With HSE06 hybrid DFT, we obtain for NaLiSeO4(100) in I-4, No. 82 (slab thickness = 7.9 Å) a calculated VBM–CBM gap of 5.92 eV.

With HSE03, we obtain for the (010) surface of R-Nb2O5 in C2/m (3.8 Å film) a calculated VBM–CBM gap of 4.02 eV. In experiments on bulk Nb2O5 (phase not stated), the band gap is 3.4 eV (approximate).

Calculations on the molybdenum cobalt nickel silicide Mo3CoNi2Si3 in Imm2, No. 44 with GGA-PBEsol yield a calculated VBM–CBM gap of 0.00 eV.

With HSE06 hybrid DFT, we obtain for the (11-20) surface plane of Mg-Yb-Ga compound MgYbGa4 in P-6m2, No. 187 (slab thickness = 8.7 Å) a calculated VBM–CBM gap of 0.00 eV.

With GGA-PBEsol, we obtain for the (110) surface plane of radium calcium tungsten oxide Ra2CaWO6 in Fm-3m, No. 225 (slab thickness = 6.0 Å) a calculated VBM–CBM gap of 2.65 eV.

With PBEsol+D3(BJ)-ATM, we obtain for U2SbN2(100) in I4/mmm, No. 139 (slab thickness = 5.7 Å) a calculated VBM–CBM gap of 0.00 eV.

Calculations on YNbAsO in P4/nmm with HISS yield a calculated VBM–CBM gap of 0.00 eV.

Calculations on U2Co2Al in P4/mbm with HSE06 hybrid DFT yield a calculated VBM–CBM gap of 0.00 eV.

With GGA-PBEsol, we obtain for the zinc indium telluride Zn5In2Te8 in I-4m2, No. 119 a calculated VBM–CBM gap of 0.69 eV.

With HSE06 hybrid DFT, we obtain for the Ti-Al compound TiAl2 in P63/mmc, No. 194 a calculated VBM–CBM gap of 0.00 eV.

With HSE12s, we obtain for the (100) surface plane of yttrium telluride YTe2 in P4/nmm, No. 129 (slab thickness = 15.3 Å) a calculated VBM–CBM gap of 0.00 eV.

Calculations on a sheet of ZnTeMoO6 in P21212, No. 18 (number of layers: 2) with r2SCAN+D3(BJ) yield a calculated VBM–CBM gap of 3.28 eV.

Calculations on the strontium lead bromide SrPb2Br6 in C2/m, No. 12 with HSE06 hybrid DFT yield a calculated VBM–CBM gap of 3.35 eV.

Calculations on the (10-10) surface of C14 Laves phase ScTc2 in P63/mmc (13.5 Å film) with DFT-LDA yield a calculated VBM–CBM gap of 0.00 eV. Measurements on bulk ScTc2 (P63/mmc) find a band gap of 0 eV (a metal, no gap).

Calculations on a (110) film of YbDS (thickness t ≈ 11 Å) with rMS-RPBEl (remark: 4f levels left out) yield a calculated VBM–CBM gap of 4.53 eV.

Calculations on the Mn-Zn-Ga compound Mn2ZnGa in Fm-3m, No. 225 with HSE06 hybrid DFT yield a calculated VBM–CBM gap of 0.00 eV.